Computed values

formula & symmetry & case & functional & remark & result \\
\hline
Sr2Si5N8 & Pmn21 & - & PBEsol ΔSCF, scaled to measurement & - & Ce³⁺ 4f→5d_1 excitation energy 2.90 eV; emission energy Eem of the 5d → 4f transition of Ce³⁺ 2.55 eV \\
LaSiO3F & P-62c & - & r²SCAN+U ΔSCF, scaled to measurement & in a strongly distorted host & Ce³⁺ 4f→5d_1 excitation energy 4.67 eV; emission energy Eem of the 5d → 4f transition of Ce³⁺ 4.07 eV \\
BaGd4Si3O13 & P63 & - & r²SCAN+U ΔSCF, scaled to measurement & - & Ce³⁺ 4f→5d_1 excitation energy 3.82 eV \\
Sr3SiO5 & P4/ncc & site: Sr1 & PBEsol ΔSCF, scaled to measurement & - & Ce³⁺ 4f→5d_1 excitation energy 2.97 eV; emission energy Eem of the 5d → 4f transition of Ce³⁺ 2.68 eV \\